First-principles data

willemite-type GeO4Zn2 / r2SCAN+D3(BJ) / static permittivity 8.0; vs measured: static permittivity = 7.02 (polycrystal, infrared dispersion analysis)
AgCuSe4Y2 [Pm] / DFT (PBEsol) (remark: doubtful) / static permittivity 17.0
Al2Ca2F2GeO8Si [C2] / DFT (PBEsol) / static permittivity 9.9
O4SiTi [P63mc] / DFT (PBEsol) / static permittivity 4.8; vs measured: Ti0.5Si0.5O2 (alloy): static permittivity = 23 (sol-gel film calcined at 600 C, 0.5 kHz to 13 MHz, approximate)
Cl2HgO2PbSn [Cm] / DFT (PBEsol) / static permittivity 26.9
AlGa2P3Si3 [Cm] / DFT (PBEsol) / static permittivity 12.6
S6Sr [C2/c] / DFT (PBEsol) / static permittivity 17.0
Ba4Sr2N3H3 [C2/m] / DFT (PBEsol) / static permittivity 20.0